First-principles data

compound  space group  system  method  remark  result  experiment
Sr2IrZn  Amm2  -  r2SCAN  -  a 4.377 angstrom; b-axis length 4.551 angstrom; unit-cell edge length c 11.17 angstrom; ρ 6.460 g cm⁻³; mean nearest-neighbour distance 2.810 angstrom  -
half-Heusler DyPdBi  -  -  PBEsol  not the ground state; without LO-TO splitting  highest-frequency Γ mode without LO–TO splitting 136 cm^-1  -
tetragonal AgCu2AsTe4  I-42m, No. 121  -  r2SCAN+D3(BJ)  -  DOS near E_F (about ±0.2 eV) 0.189 states/eV per atom  -
cubic Co7In  Fm-3m, No. 225  keeping the Rh7In lattice  TM  -  DOS near E_F (about ±0.2 eV) 1.092 states/eV per atom; degree of spin polarisation around E_F -66.40 %; max. atomic spin moment m_s 1.886 μ_B  -
CaRh2  Fd-3m  -  LDA  -  DOS near E_F (about ±0.2 eV) 1.070 states/eV per atom  -
monoclinic Zr2IClBr4  Pm, No. 6  -  rVV10  -  DOS near E_F (about ±0.2 eV) 0.511 states/eV per atom  -
rhombohedral Sn6SiS2O6  R3m, No. 160  -  r2SCAN+rVV10  -  atomic volume 20.7 A^3/atom  -
2H-tungsten(IV) sulfide  P6_3/mmc, No. 194  +2.25% [0001]/[1-100] shear strain  r2SCAN+D3(BJ)  -  calculated VBM–CBM gap 1.12 eV  WS2 (layered van der Waals crystal, P63/mmc): band gap = 1.4 eV (300 K, ionic liquid-gated ambipolar transistor transfer curves)
triclinic RbGaBr2Cl  P-1, No. 2  -  r2SCAN+D3(BJ)-ATM  doubtful  hole effective mass (harmonic mean over directions) 1.934 m0  -
4Hb-tantalum disulphide  -  -1% equibiaxial strain in (0001)  optB88-vdW  -  atomic volume 19.2 A^3/atom  unstrained TaS2 (Fmm2): volume = 35.06 Å³/atom (diffraction)
monoclinic ScY2AlO6  C2/m, No. 12  keeping the ScIn2AlO6 lattice  PBEsol  -  calculated VBM–CBM gap 4.16 eV  -
Ta3NbRe2  P4/mmm  -  PBEsol+DMFT  -  maximum long-time d-shell magnetic moment in the paramagnetic phase 0.080 μ_B; largest instantaneous d-shell magnetic moment 1.727 μ_B; effective mass enhancement 1.029  -
trigonal InGa3PSb3  P3m1, No. 156  -2% [1-100] uniaxial strain  r2SCAN  -  DOS near E_F (about ±0.2 eV) 0.065 states/eV per atom; E_strain 2.766 meV/atom; σ_uniaxial (tensile > 0) -1.584 GPa  -
tetragonal Cu2InAlSe4  I-4, No. 82  +0.75% equibiaxial strain in (001)  SevenNet-l3i5+D3(BJ) (machine-learned potential)  -  E_strain 0.478 meV/atom; mean in-plane stress σ_∥ (positive = tensile) 0.448 GPa  -
cubic TaRh2In  Fm-3m, No. 225  -  MACE-MPA-0 (machine-learned potential)  without LO-TO splitting  highest-frequency Γ mode without LO–TO splitting 175 cm^-1  -
rhombohedral In3GaSe4  R3m, No. 160  +1.6% [11-20] uniaxial strain  MACE-MPA-0+D3(BJ) (machine-learned potential)  -  atomic volume 29.1 A^3/atom  -
cubic Zn3HgSn8  Pm-3m, No. 221  -  r2SCAN  -  atomic volume 25.9 A^3/atom  -
Ti4Mo3Rh  Pmmm  -  PBEsol  -  lowest zone-centre optic mode frequency (negative when imaginary) 99.25 cm^-1; e-ph coupling constant 0.837; electron mean free path at 300 K 3.047 nm  -
rhombohedral CdGa4Sb4Te  R3m, No. 160  -  LDA  doubtful: it includes the strain energy of another functional's geometry  enthalpy of formation -0.14 eV atom⁻¹  -
rhombohedral AgRhSe2  R-3m, No. 166  -  HSE06  -  calculated VBM–CBM gap 0.43 eV  -
monoclinic Mg3Zn2S2SeTe2  Cm, No. 8  -  PBEsol+D3(BJ)  -  enthalpy of formation -0.84 eV atom⁻¹  -
tetragonal Mg2PbSiP4  I-4, No. 82  -  GLLB-SC  -  hole effective mass (harmonic mean over directions) 0.394 m0  -
RuPd5  P-62m  +3% uniaxial strain along [11-20]  MACE-MPA-0 (machine-learned potential)  -  lowest zone-centre optic mode frequency (negative when imaginary) 72.39 cm^-1  -
triclinic Na2YAgI2Br4  P1, No. 1  -  PBEsol  -  K_0 17 GPa  -
Pt3Cu5  R-3m  -  PBEsol  -  bulk resistivity at room temperature 8.2 micro-ohm cm  -
cubic ScLiZnAl  F-43m, No. 216  -  PBEsol+SOC  -  c44 67.26 GPa; ν_VRH 0.224; longitudinal sound velocity v_l (polycrystalline) 6.065 km/s; polycrystalline transverse sound velocity 3.616 km/s; θ_D from the mean sound velocity 475.7 K  -
tetragonal Al2BP3  I-4m2, No. 119  +4.5% [001]/[110] shear strain  LDA  -  calculated lowest direct bandgap 0.842 eV  -
cubic copper(II) sulphide  F-43m, No. 216  -  r2SCAN  -  atomic volume 17.2 A^3/atom  CuS (P63/mmc): volume = 16.96 Å³/atom (295 K, diffraction)
Ga4TeSe2S  Pm  -  MACE-MPA-0+D3(BJ) (machine-learned potential)  -  G_VRH 17.82 GPa; isotropic Young's modulus in the Voigt–Reuss–Hill (VRH) scheme 44.83 GPa; ν_VRH 0.258  -
rhombohedral NaNCO  R-3, No. 148  -  PBEsol  -  lowest zone-centre optic mode frequency (negative when imaginary) 57.61 cm^-1; average ε_∞ 2.083; static refractive index n(0) averaged over directions 1.443; signed birefringence (n_ε − n_ω) 0.278  -
trigonal TiMoP2  P-3m1, No. 164  -  MS2  -  DOS near E_F (about ±0.2 eV) 0.417 states/eV per atom; mean Fermi speed 3.126 10⁵ m/s  -
rhombohedral InAlZnO4  R3m, No. 160  -  PBEsol  -  atomic volume 11.2 A^3/atom  -